Simulation summary

crystal  space group  case  measured  method  remark  result
diopside (calcium magnesium metasilicate)  C2/c  -  volume 10.93 Å³/atom (10 K, diffraction)  r2SCAN  -  atomic volume 11.0 Å3/atom
Mn3Co4Si  R-3m  double counting: fixed, bands: r2scan, kelvin: 600  -  r2SCAN+DMFT at 600 K with a fixed double counting  -  relative resistivity variation (assumed scattering rate 1/τ → 0.1/τ) 4 %; paramagnetic PF (DMFT, 600 K) 0.6 μW/(cm K²); κ_el (DMFT, PM phase, T = 600 K) 8.5 W m⁻¹ K⁻¹
SmMn2O5  Pbam  -  -  HSE06  4f levels left out  calculated direct band gap 3.10 eV
Mg2Pd3In3  P63/mcm  -  -  MS2  -  atomic volume 18.2 Å3/atom